Simulation summary

r²SCAN predicts that BaCa2Co6O12 (P-6) has a magnetic moment per atom of 0.0 Bohr magnetons per atom.

PW91 predicts that Sr3CdFe2O6 (C2/m) has a magnetic moment per atom of 0.6 Bohr magnetons per atom.

LDA (VWN) gives Mn3Rh3Sn2 (P4mm) (keeping the Mn3Fe3Sn2 lattice) a magnetic moment per atom of 0.8 Bohr magnetons per atom.

PBE gives CoPt2Ni (Cm) a magnetic moment per atom of 0.8 Bohr magnetons per atom.

PBEsol predicts that Ru3Cu2 (P-3m1) has a magnetic moment per atom of 0.2 Bohr magnetons per atom.

revPBE predicts that MoCo9 (P-6m2) ((0001) in-plane biaxial strain of +1.6%) has a magnetic moment per atom of 1.4 Bohr magnetons per atom.

LDA gives MgMn3S4 (P-4m2) a magnetic moment per atom of 0.0 Bohr magnetons per atom.

PBE+U predicts that Gd2Cu6As5 (I4/mmm) has a magnetic moment per atom of 1.1 Bohr magnetons per atom.

PBE+U predicts that Zn3CrAlO6 (R3m) has a magnetic moment per atom of 0.3 Bohr magnetons per atom.

TPSS gives R-phase BiFeO3 ((0001) in-plane biaxial strain of +2.25%) a magnetic moment per atom of 0.0 Bohr magnetons per atom. In the lab, BiFeO3 (perovskite) shows a saturation moment per atom of 0.01 μB (in a saturating field, 5 K, weak ferromagnetism of canted antiferromagnet, epitaxial film, SQUID magnetometry).

PBEsol gives Ru2Co (P6_3/mmc) (remark: doubtful) a magnetic moment per atom of 0.3 Bohr magnetons per atom.

PBEsol gives CuO2 (Fd-3m) a magnetic moment per atom of 0.3 Bohr magnetons per atom.

PBE predicts that Mn3Ni3Sn2 (Pm) (uniaxial [100] strain of +2.4%) has a magnetic moment per atom of 0.6 Bohr magnetons per atom. In experiments on unstrained Ni1.5Mn1.5Sn (alloy, Fm-3m), the saturation moment per atom is 1 μB (3 K, SQUID M(H) extrapolated from 7 T to zero field).

PBEsol gives Mo4AlS8 (F-43m) (remark: doubtful: the smearing may have much effect on the result) a magnetic moment per atom of 0.0 Bohr magnetons per atom.

PBEsol predicts that antiperovskite ZnCo3C has a magnetic moment per atom of 0.2 Bohr magnetons per atom.

HSE06 predicts that Bi2FeAlO6 (R3) ((11-20) in-plane biaxial strain of +2.4%) has a magnetic moment per atom of 0.5 Bohr magnetons per atom.